Simulation summary

When Fe2O3 (α, corundum, R-3c) is measured, the ordered moment is 5 μB (for Fe, approximate, neutron diffraction). Calculations on Fe2O3 (R-3c) with vdW-DF-C09 yield a density of states within about 0.2 eV of the Fermi level of 0.795 states/eV per atom, a spin polarisation near the Fermi level of -98.86 % and a largest spin moment on one atom of 0.932 μB.

Calculations on Al1 B1 In2 N4 (I-4) with PET-MAD-S 1.6+D3(BJ) (machine-learned potential) yield an energy of formation of -0.6 eV/atom.

With PBE, we obtain for the (100) surface of Mg3Zn2HgO6 (C2) (4.9 Å film) an electron affinity of 4.3 eV.

Calculations on Pb substituting for Bi (site 3 of 5) in Bi5SbSe6 (P3m1) (1 in 15) with vdW-DF-cx (remark: doubtful: it includes the strain energy of another functional's geometry) yield a substitution energy of -0.4 eV.

With HSE06@PBE, we obtain for a sheet of In4TeSeS2 (Pm) (2 layers) a theoretical smallest direct gap of 1.534 eV.

With r²SCAN, we obtain for a neutral vacancy on the Sr sublattice in P1 Sn1 Sr1 (P4/nmm) (24-atom cell) (remark: doubtful: the average over energy may be far from the value at the Fermi level itself, and can even change the other way) a density of states within about 0.4 eV of the Fermi level of 0.289 states/eV per atom.

With PBE, we obtain for neutral Ru on the Rh site in Al4 Ni1 Rh1 Ru2 (R-3m) (32-atom cell, from the pure elements) a defect formation energy of 0.8 eV.

With PBE, we obtain for a Sb dopant on a Ge site (site 2 of 2) in Ge1 Si5 (P3m1) (1 in 6) a substitution energy of 1.1 eV.

In experiments on MoTe2 (1T' (monoclinic), P21/m), the work function is 4.5 eV (film, UPS). With r²SCAN, we obtain for a 2D form of molybdenum ditelluride (P21/m) (2 layers) a work function of 4.6 eV.

With PBE, we obtain for the (100) surface plane of Ge2 Hf1 Pt1 (Pmn21) (3.9 Å film) an electron affinity of 4.1 eV.

Calculations on the (0001) surface plane of lutetium (P63/mmc) (16.1 Å film) with LDA (remark: doubtful: it includes the strain energy of another functional's geometry) yield a surface energy of 1.3 J/m2.

Calculations on a sheet of InGaSSe (R3m) (1 layer) with r²SCAN yield a theoretical smallest direct gap of 2.420 eV.

Calculations on Mo1 Se3 Te1 W1 (P3m1) with LDA yield a theoretical widest gap near the Fermi level of 0.630 eV and a theoretical gap between filled and empty levels of 0.630 eV.

Calculations on Al2 As3 Ga4 P3 (P3m1) with rSCAN yield a theoretical widest gap near the Fermi level of 1.261 eV and a theoretical gap between filled and empty levels of 1.261 eV.

Calculations on Pb8 S1 Se3 Te4 (C2/m) with r²SCAN (remark: doubtful: it includes the strain energy of another functional's geometry) yield an energy of formation of -0.6 eV/atom.

Experimentally, SnSSe (alloy, P-3m1) has a band gap of 1.59 eV (nanostructure, diffuse reflectance). With LDA, we obtain for a 2D form of Janus SnSSe (P3m1) (3 layers) a theoretical band gap of 0.6 eV.

Calculations on the (010) surface plane of alumotantite (aluminum tantalate) (5.6 Å film) with PBE yield an electron affinity of 3.0 eV.

Calculations on Pb3 S2 Se1 (P-3m1) with LDA (remark: doubtful) yield a lowest optical phonon at the zone centre (negative if imaginary) of 15.17 cm⁻¹.

With PBE, we obtain for a F dopant on an O site (next to 1 Hf) in Hf1 O6 Pb2 Ti1 (Pmm2) (8.33% F) a theoretical widest gap near the Fermi level of 2.746 eV and a theoretical gap between filled and empty levels of 0.000 eV.

With PBEsol, we obtain for the (100) surface plane of Ge2 Ni1 Ti1 (Pmn21) (7.7 Å film) a mean distance to the nearest neighbour of 2.449 Å, a distance between the film's outermost nuclei of 6.158 Å and a shortest distance between two atoms of 2.337 Å.

Calculations on a neutral vacancy on the Ag sublattice (next to 8 Ag, 2 In and 2 Sn) in Ag6 In1 Sn1 (P4/mmm) (32-atom cell, from the pure elements) with PET-MAD-S 1.6 (machine-learned potential) yield a defect formation energy of 0.5 eV.

Calculations on a Ge dopant on a Sb site (site 1 of 2) in As2 In3 Sb1 (Pm) (1 in 4) with PBE yield a substitution energy of 0.7 eV.

Calculations on the (110) surface plane of Ag1 Al1 Ni1 (I4mm) (6.4 Å film) with PBE yield a mean distance to the nearest neighbour of 2.495 Å, a distance between the film's outermost nuclei of 4.367 Å and a shortest distance between two atoms of 2.319 Å.

Calculations on a neutral vacancy on the Se sublattice (site 4 of 7) in Ga8 S1 Se7 (P3m1) (48-atom cell) with PBE+D3(BJ) yield a mean outward shift of the defect site's first shell of neighbours of -0.379 Å and a largest shift of a host atom of 0.382 Å.

Calculations on the (11-20) surface of CSi7 (R3m) (5.5 Å film) with PBEsol yield a mean distance to the nearest neighbour of 2.167 Å, a distance between the film's outermost nuclei of 4.565 Å and a shortest distance between two atoms of 1.607 Å.

With HSE06@PBE, we obtain for a neutral Zn interstitial in Mg1 Se2 Zn1 (P3m1) (36-atom cell) (remark: doubtful: the step to a band edge, which was taken from another method's bands, may not hold here) a theoretical gap between filled and empty levels of 0.759 eV.

Calculations on the (110) surface of FeNi3ZnAl3 (P4mm) (4.1 Å film) with PBE yield a surface energy of 1.6 J/m2.

Calculations on a neutral vacancy on the Si sublattice in Ge1 Si2 Sn1 (P-4m2) (under +2.4% of biaxial strain in the (001) plane, 32-atom cell, from the pure elements) with PBE yield a defect formation energy of 1.8 eV.

With WC, we obtain for C3 Nb2 Ta1 (Immm) a density of states within about 0.2 eV of the Fermi level of 0.337 states/eV per atom.

With MACE-MPA-0 (machine-learned potential), we obtain for a neutral vacancy on the O sublattice (next to 2 Mg and 2 Zn) in Mg1 O4 Zn3 (Amm2) (32-atom cell, from the pure elements) a defect formation energy of 5.3 eV.

With LAK, we obtain for a neutral vacancy on the Mg sublattice in rock-salt magnesium oxide (54-atom cell) a net spin moment of the cell of 2 μB and a largest spin moment on one atom of 0.192 μB.

With r²SCAN, we obtain for As substituting for Si (next to 3 C) in Si3C (R3m) (1 in 21) a substitution energy of 1.1 eV.